First-principles data

| formula | space group | case | theory | remark | result | measured |
|---|---|---|---|---|---|---|
| ReMo2WSe8 | Pm | sheet, 3 monolayers | optB86b-vdW | - | density of states N(E) averaged over approximately E<sub>F</sub> ± 0.2 eV 0.503 states/eV per atom | - |
| In<sub>5</sub>Al<sub>2</sub>PAs<sub>6</sub> | Imm2 | Sn<sub>In</sub> (site 2 of 5), 1 out of 10 | DFT (PBEsol) | - | substitution energy E<sub>sub</sub> 0.91 eV | - |
| Sr<sub>2</sub>Cu(010) | C2/m | 6.4 Å thick layer | r²SCAN+D3(BJ)-ATM | - | vacuum work function 2.75 eV | - |
| CsCl-type VRu | - | - | HSE06 hybrid DFT | doubtful: a missing or small moment may come from starting with too little spin, or none | average volume per atom 13.1 Å3/atom | volume = 13.50 Å³/atom (diffraction) |